DFT results

compound, space group, system, theory, remark, result, experiment
Na6OPo2, P-3m1, -, PBEsol, -, E_f -0.9 eV atom⁻¹, -
In2Al2As3Sb, Cm, -, SevenNet-l3i5 (machine-learned potential), -, softest optical mode frequency at q = 0 (negative if unstable) 47.31 cm^-1, -
HfZr4Ag, P4/mmm, -, PET-OMAD-S (machine-learned potential), without LO-TO splitting, highest-frequency Γ mode without LO–TO splitting 175 cm^-1, -
ZrNiAgAl, P-6m2, -, r2SCAN, -, intrinsic resistivity at 300 K 49 μΩ·cm, -
NbSi, Fm-3m, -, LDA, doubtful: it includes the strain energy of another functional's geometry, ΔE (vs. Cmcm phase) 362.6 meV per atom, -
NiTa2W3, No. 166, -, PBEsol, -, V/N 16 A^3/atom, -
AsIn4NP2, No. 160, at 6 GPa, PBEsol, -, V/N 22 A^3/atom, -
MgAu2SiSe4, Pmn21, -, SOGGA11, -, electron effective mass 0.46 m_e, -
MgRh2, No. 227, -, LDA, -, E_f -0.2 eV atom⁻¹, -
CY2 electride, -, -1.6% biaxial strain in the (0001) plane, r2SCAN, -, calculated bandgap energy 0.0 eV, "unstrained CY2 (R-3m): band gap = 0 eV (metallic, no gap)"
MgWRh2, P4/mmm, -, PBEsol, -, E_f -0.3 eV atom⁻¹, -
AsGa4Sb3, No. 121, -, LDA, -, V/N 26 A^3/atom, -
NiRh5, No. 123, -, MACE-MPA-0 (machine-learned potential), -, elastic constant C44 163.8 GPa; Poisson's ratio (Hill) 0.291; longitudinal wave speed cL in a polycrystal 6.186 km/s; polycrystalline transverse sound velocity 3.358 km/s; Debye temperature derived from elastic moduli 466.0 K, -
AlAsGa2N2, No. 156, on the lattice of Ga2AlN2P, vdW-DF-cx, -, mean density of states in a window of roughly ±0.2 eV centred on EF 0.167 states/eV per atom, -
Ni4CuAl3, P4/mmm, -, PBEsol, -, mean density of states in a window of roughly ±0.2 eV centred on EF 0.472 states/eV per atom; shear modulus (VRH average) 67.86 GPa; Young's modulus E in the Hill approximation 180.7 GPa; elastic constant C11 211.9 GPa; elastic constant C12 163.9 GPa; elastic constant C13 162.7 GPa, -
AlCo2Mn, No. 225, -, HISS, doubtful; without LO-TO splitting, highest-frequency Γ mode without LO–TO splitting 286 cm^-1, -
La4O9Sr3, No. 155, -, r2SCAN+D4, doubtful: it includes the strain energy of another functional's geometry, E_f -3.3 eV atom⁻¹, -
A15 V3Si, Pm-3n, -, PBEsol, doubtful: the cell's symmetry or starting geometry may have kept it from a lower structure; without LO-TO splitting, highest-frequency Γ mode without LO–TO splitting 353 cm^-1, -
GeMg2O4, No. 74, at 8 GPa, r2SCAN, -, maximum distance from O to its first-shell neighbors 2.018 Å; volumetric change -4.430 %, -
AgC4N4Ni, No. 63, -, PBEsol, -, largest on-site spin moment 0.454 μ_B, -
AgSc4Zr, No. 123, on the lattice of MgSc4Zr, PBEsol+SOC, -, mean density of states in a window of roughly ±0.2 eV centred on EF 1.597 states/eV per atom, -
B20 GeRu, -, +1% uniaxial strain along [111], r2SCAN, -, E_strain 1.253 meV per atom; σ_uniaxial (tensile > 0) 2.949 GPa, -
C2HfZr2, No. 12, -, LDA, -, mean density of states in a window of roughly ±0.4 eV centred on EF 0.460 states/eV per atom, -
AuInNi2, No. 123, on the lattice of Pd2AuIn, PET-OMat-S (machine-learned potential), without LO-TO splitting, highest-frequency Γ mode without LO–TO splitting 141 cm^-1, -
Ge2O8SiSn, No. 10, -, PBEsol, without LO-TO splitting, highest-frequency Γ mode without LO–TO splitting 844 cm^-1, -
BaSi3Zn, No. 119, -, HSE06, -, mean density of states in a window of roughly ±0.2 eV centred on EF 0.269 states/eV per atom, -
Si5Sn, No. 36, -, LDA, -, incompressibility 73 GPa, -
Hg2Mg3S4Se2Zn, No. 6, -, r2SCAN, -, E_f -1.0 eV atom⁻¹, -
BaAgBiSe3, P21/m, -, PBEsol, -, shear modulus (VRH average) 21.29 GPa; Young's modulus E in the Hill approximation 54.32 GPa; Poisson's ratio (Hill) 0.276; longitudinal wave speed cL in a polycrystal 3.175 km/s; polycrystalline transverse sound velocity 1.767 km/s; Debye temperature derived from elastic moduli 192.8 K, -
gamma-CuTi-type AgTi, -, +0.8% uniaxial strain along [110], BEEF-vdW, -, V/N 18 A^3/atom, unstrained AgTi (P4/mmm): volume = 17.17 Å³/atom (diffraction)
AgGa4Ru2, No. 139, -, r2SCAN, -, E_f -0.1 eV atom⁻¹, -
CaMnPtSi2, No. 119, -, r2SCAN, -, volumetric mass density 6.670 g/cm3; nearest-neighbor distance averaged over all atoms 2.576 Å; a-axis lattice constant 4.104 Å; c 10.24 Å; ⟨d⟩ from the Pt site to its 4 NNs 2.458 Å, -